formula & space group & theory & result & lab value \\
\hline
SCl$_4$ (sulfur tetrachloride) & I$\bar{4}$3m & DFT-r2SCAN & volume 27.9 Å^3/atom & - \\
RuRh$_3$B$_4$ & Pmm2 & DFT-r2SCAN & calculated band gap 0.00 eV & - \\
Fe$_3$O$_2$(SO$_4$)$_2$ & P$\bar{1}$ & DFT-HSE06 & HSE06 band gap 0.00 eV & - \\
Ba$_3$Dy$_4$O$_9$ & P$\bar{6}$2c & DFT-r2SCAN & volume 17.0 Å^3/atom & Ba3Dy4O9 (R3): volume = 17.13 Å³/atom (diffraction) \\